DFT results

formula & space group & case & theory & remark & result & experiment \\
\hline
CsZn4P3 & P4/mmm & +2.4% uniaxial strain along [001] & WC & - & E$_{strain}$ 1.689 meV per atom; tension-positive uniaxial stress 1.193 GPa & - \\
Y2BiSbS6 & Pm & - & DFT-LDA & - & calculated minimum vertical band gap 0.772 eV & - \\
In$_{3}$Al$_{2}$GaP$_{6}$ & C2/m & - & WC & - & calculated band gap 0.00 eV & - \\
Ag2HgSnSeS3 & Cm & - & r²SCAN & - & average volume per atom 25.5 Å3/atom & - \\
In$_{2}$Al$_{2}$N$_{3}$P & Pmm2 & - & r²SCAN & without LO-TO splitting & highest Γ-point phonon frequency 631 1/cm & - \\
Hf$_{2}$TaVC$_{4}$ & I4/mmm & in the Hf$_{2}$TaNbC$_{4}$ lattice & r²SCAN & - & mean nearest-neighbor separation 2.264 Å; mean distance d$_{avg}$ of the 6 nearest atoms from the V site 2.281 Å & - \\
Ga3AlN2P2 & Cm & -0.75% uniaxial strain along [010] & r²SCAN & - & maximum first-shell Ga–neighbour separation r$_{max}$ 2.318 Å; mean ε$_{trans}$ 0.173 % & - \\
Sr$_{3}$ZnCuO$_{5}$ & Imm2 & - & r²SCAN-L & doubtful: it includes the strain energy of another functional's geometry & ΔE$_{f}$ -2.20 eV atom⁻¹ & - \\
AgIn$_{2}$ & Fm-3m & - & r²SCAN & - & electron-phonon resistivity at 300 K 8.3 micro-ohm cm & - \\
LiCuGa2Se4 & I-4 & +1.5% uniaxial strain along [110] & r²SCAN & - & E$_{strain}$ 1.018 meV per atom; tension-positive uniaxial stress 0.959 GPa & - \\
Na$_{2}$CaGeCl$_{6}$ & R3 & pressurized to 1 GPa & GGA-PBEsol & - & lowest Γ-point phonon frequency excluding acoustic modes (imaginary reported as negative) 75.89 1/cm; mean clamped-ion dielectric constant 3.381; isotropically averaged refractive index n(λ → ∞) 1.839; linear birefringence (e-ray index minus o-ray index) 0.005 & - \\
cubic perovskite BaMoO$_{3}$ & - & -1% uniaxial deformation along [001] & HSE & - & lowest Γ-point phonon frequency excluding acoustic modes (imaginary reported as negative) 142.9 1/cm & - \\
AlGaNP & P1 & - & GGA-PBEsol & - & lowest Γ-point phonon frequency excluding acoustic modes (imaginary reported as negative) 106.2 1/cm & - \\
K$_{2}$SnCd$_{2}$Te$_{4}$ & C2/m & - & GGA-PBEsol & - & static dielectric constant ε$_{0}$ 24.9 & - \\
NaLiTe & P4/nmm & - & DFT-LDA & without LO-TO splitting & highest Γ-point phonon frequency 374 1/cm & - \\
L12 TiIr$_{3}$ & Pm-3m & pressurized to 20 GPa & r²SCAN & - & a-axis length 3.781 Å; ρ 19.19 g cm⁻³; mean nearest-neighbor separation 2.673 Å; shortest bond length from Ti to its first coordination sphere 2.673 Å; maximum first-shell Ti–neighbour separation r$_{max}$ 2.673 Å; volumetric strain -5.354 % & TiIr3 (AuCu3 type, Pm-3m) at ambient pressure: a = 3.85 Å \\
Mg$_{2}$AgInSe$_{4}$ & I-42m & - & PET-OMAD-S (machine-learned potential) & - & lowest Γ-point phonon frequency excluding acoustic modes (imaginary reported as negative) 46.33 1/cm; isotropic average of the lattice thermal conductivity tensor at room temperature 2.224 W/(m·K); 300 K lattice thermal conductivity (LTC) transverse to the c axis 2.351 W/(m·K); lattice thermal conductivity κ$_{L}$ along c at room temperature 1.970 W/(m·K); average κ$_{L}$ at room temperature (isotopically pure) 2.247 W/(m·K) & - \\
MnO$_{2}$ (manganese dioxide) & Pnnm & - & r²SCAN+SOC & - & calculated band gap 0.34 eV & MnO2 (phase not stated): band gap = 0.25 eV \\
Ga$_{2}$SiTe & I-42d & +2% uniaxial deformation along [001] & PBEsol+D3 & - & average volume per atom 25.5 Å3/atom & - \\
Nb$_{4}$Pt & C2/m & - & optB88-vdW & - & calculated band gap 0.00 eV & - \\
Ti$_{4}$S$_{3}$O$_{3}$ & C2 & - & DFT-LDA & doubtful: it includes the strain energy of another functional's geometry & ΔE$_{f}$ -2.31 eV atom⁻¹ & - \\
Ta$_{3}$MoW$_{4}$ & P4/mmm & - & GGA-PBEsol & - & D(E) averaged from about 0.2 eV below to about 0.2 eV above E$_{F}$ 0.483 states/eV per atom; Voigt–Reuss–Hill shear modulus 110.9 GPa; Hill-averaged Young's modulus 293.1 GPa; elastic stiffness coefficient c$_{11}$ 445.4 GPa; elastic stiffness coefficient c$_{12}$ 194.3 GPa; elastic stiffness coefficient c$_{13}$ 185.4 GPa & - \\
tetradymite-type Sb$_{2}$SeTe$_{2}$ & - & applied [1-100]–[0001] shear of +4.5% & GW (G0W0 from HSE06) & - & calculated band gap 0.37 eV & unstrained Sb2SeTe2 (R-3m): band gap = 0.34 eV (296 K, optical transmission) \\
CaY$_{4}$ & I4/m & - & GGA-PBEsol & - & electron-phonon resistivity at 300 K 59.9 micro-ohm cm & - \\